DFT results

r2SCAN-L run on Pt6AuGa [P4/mmm] finished: D(E) averaged from about 0.4 eV below to about 0.4 eV above EF = 0.865 states/eV per atom
r2SCAN run on PtZn₇ [#225], neutral Zn(Pt) defect, 32-site supercell finished: D(E) averaged from about 0.4 eV below to about 0.4 eV above EF = 0.286 states/eV per atom
optB88-vdW run on Sr2SnO4 [P42/ncm] finished: calculated widest DOS gap near the Fermi level EF = 3.052 eV, calculated HOMO-LUMO gap = 3.052 eV; vs lab value: Sr2SnO4 (Cmce): optical gap 4.6 eV (roughly, at an unstated temperature, by optical absorption)
r2SCAN run on Na₂CuCaYS₄ [#111] (remark: doubtful) finished: hole effective mass (harmonic mean over directions) = 1.973 m_e
HSE06 run on ordered In₀.₂Ga₀.₈As₀.₂Sb₀.₈(100) surface [#44], 6.5 Å thin film finished: conduction band minimum below the vacuum level = 4.42 eV
PBEsol run on CoAlF₆ [#148] finished: D(E) averaged from about 0.4 eV below to about 0.4 eV above EF = 0.478 states/eV per atom, spin polarization around the Fermi energy = -99.55 %, maximum site-projected spin moment = 3.105 μB
optPBE-vdW run on NbRh(010) surface [#11], 6.8 Å thin film (remark: doubtful: it includes the strain energy of another functional's geometry) finished: surface formation energy = 2.39 J/m²
r2SCAN run on Zr2Co12P7 [P-6], Sc substituting for Zr (18-fold site), 1 in 4 finished: substitutional energy = -0.10 eV
HSE06 run on Ca3YZr2N6 [C2/m], (010) surface, 15.1 Å film finished: calculated band gap = 0.00 eV
PBEsol run on Mg₃BN₃ [#123], Pt(B) defect, 1 out of 8 finished: total spin magnetic moment of the cell = 3 μB, maximum site-projected spin moment = 0.513 μB
OFR2 run on L12 Pt3Ag [Pm-3m], Ga substituting for Pt, 16.7% Ga finished: D(E) averaged from about 0.4 eV below to about 0.4 eV above EF = 0.563 states/eV per atom
PBEsol run on WNi₂(10-10) surface [#191], 3.5 Å thin film finished: mean distance to the closest neighbouring atom = 2.361 Å, z_max − z_min of the slab's atomic positions = 2.276 Å, closest atom–atom distance = 2.276 Å